* hexagonal lead bromide in P63mc: GW (G₀W₀@PBE) calculated smallest direct gap 3.548 eV [experimental value: PbBr2 (Pnma): optical gap = 3.93 eV (8 K, two-photon excitation spectroscopy)]
* tetragonal Zr2SrBaO6 in P4/mmm, -0.75% equibiaxial strain in (001): GGA-PBE calculated smallest direct gap 3.522 eV
* ilmenite-type MgSnO3 in R-3, at 2.5 GPa: rSCAN calculated smallest direct gap 3.789 eV
* orthorhombic GaScB2N4 in Amm2, +0.5% [010] uniaxial strain: LAK calculated smallest direct gap 2.641 eV
* trigonal GaInCuLiO4 in P3m1: PBE+rVV10L (remark: doubtful: the gap is so narrow that the bands may be crossed or inverted) calculated smallest direct gap 0.653 eV
* monoclinic GeSi3C3Sn in C2, +4.5% equibiaxial strain in (001): SCAN calculated smallest direct gap 0.589 eV
* BaBiO2Br in I4mm, +2% uniaxial strain along [110], other dimensions held: HSE06@PBE calculated smallest direct gap 3.611 eV
* trigonal ScGe2SbTe5 in P3m1, +2% equibiaxial strain in (0001), other strain components zero: LDA calculated smallest direct gap 0.486 eV
* monoclinic Ge4SSe3 in Pm: HSE06@PBE calculated smallest direct gap 1.579 eV
* rhombohedral Mo2Ta2O11 in R-3m, pressure: 2 GPa: HSE03 calculated smallest direct gap 3.802 eV
* cubic double perovskite MgSr2TeO6 in Fm-3m: HSEsol calculated smallest direct gap 4.204 eV
* MgScTe2I in P2/m: GGA-PBE calculated smallest direct gap 0.330 eV
* monoclinic Al2GaIn2Sb5 in Cm, -4.5% equibiaxial strain in (001), other strain components zero: r²SCAN calculated smallest direct gap 1.201 eV
* orthorhombic GaCsBrF2 in Imm2: GGA-PBE calculated smallest direct gap 3.200 eV
* trigonal Hg3MgS2Te2 in P3m1: PBE0 calculated smallest direct gap 0.662 eV
* hexagonal zinc telluride in P6422, +0.75% equibiaxial strain in (0001): r²SCAN calculated smallest direct gap 0.897 eV [experimental value: unstrained ZnTe (F-43m): band gap = 2.26 eV (bulk)]